When rhodochrosite (MnCO3) is calculated with PBEsol, the largest spin moment on one atom is 4.124 μB. As measured, it has an ordered moment of 5 μB (calcite, for Mn).

When CuPt-ordered InGaSb2 (space group R3m) is calculated with r2SCAN, the density is 5.542 g/cm³, the mean distance to the nearest neighbour is 2.706 Å, the lattice constant a is 4.488 Å, the lattice constant c is 22.05 Å and the shortest distance from Ga to another atom is 2.656 Å.

We ran PBE on ZrNiSi2 (space group Pmn21, No. 31) (+1.6% equibiaxial strain in (001)) and found that its longest distance from Si to its first shell of neighbours is 2.976 Å and its strain normal to the (001) plane is -1.202 %.

We ran PBEsol on HfZr2TiO8 (space group I-4, No. 82) (+3% uniaxial deformation along [001]) and found that its mean transverse strain is -0.465 %.

We ran LDA on TaNb (space group Cmmm) and found that its formation energy is 0.00 eV per atom.

When rock-salt ScP (space group Fm-3m) is calculated with r2SCAN+rVV10, the volume is 18.7 Å³ per atom. Experiment gives it a volume of 18.74 Å³/atom (diffraction).

When Ni3B (space group Pnma, No. 62) (at 12 GPa) is calculated with r2SCAN, the longest distance from Ni to its first shell of neighbours is 2.005 Å and the change in volume is -4.260 %.

When AlTaO4 (space group C2/m) (-3% biaxial strain in the (001) plane) is calculated with PBEsol, the electron effective mass is 1.07 electron masses.